Calculated properties

- Sr2GeO4 (No. 40), Y dopant on a Sr site (15-fold site), 1-in-8 replacement: DFT (PBEsol) calculated widest gap in the density of states around EF 2.136 eV, calculated energy separation between the highest filled and lowest empty states 0.292 eV
- MgCdHg3S5 (No. 160): HSE06 hybrid DFT calculated widest gap in the density of states around EF 1.109 eV, calculated energy separation between the highest filled and lowest empty states 1.109 eV
- ZnGaNO (No. 29): TASK calculated widest gap in the density of states around EF 2.498 eV, calculated energy separation between the highest filled and lowest empty states 2.498 eV
- wolframite-type MgWO4, In dopant on a W site, 1-in-4 replacement: r2SCAN+rVV10 calculated widest gap in the density of states around EF 2.428 eV, calculated energy separation between the highest filled and lowest empty states 0.036 eV; vs measured: undoped MgWO4 (wolframite, monoclinic, P2/c): band gap = 4.06 eV
- SiO2 (P6322): SCAN+rVV10 calculated widest gap in the density of states around EF 5.969 eV, calculated energy separation between the highest filled and lowest empty states 5.969 eV; vs measured: SiO2 (amorphous, fused silica): band gap = 9.0 eV (298 K)
- palmierite-type Ba3V2O8, Lu dopant on a vanadium site, 1-in-4 replacement: HISS calculated widest gap in the density of states around EF 3.616 eV, calculated energy separation between the highest filled and lowest empty states 3.616 eV, total spin magnetic moment of the cell 0.000 μ_B, max. atomic spin moment ms 0.870 μ_B; vs measured: undoped Ba3V2O8 (R-3m): band gap = 3.57 eV (powder, UV-vis diffuse reflectance)
- Sb2Se2Te (R3m), S substituting for Se (6-fold site), 1 in 14: GAM calculated widest gap in the density of states around EF 0.483 eV, calculated energy separation between the highest filled and lowest empty states 0.483 eV
- CaRuO4 (No. 141): HSE06 hybrid DFT calculated widest gap in the density of states around EF 2.444 eV, calculated energy separation between the highest filled and lowest empty states 2.444 eV, max. atomic spin moment ms 0.927 μ_B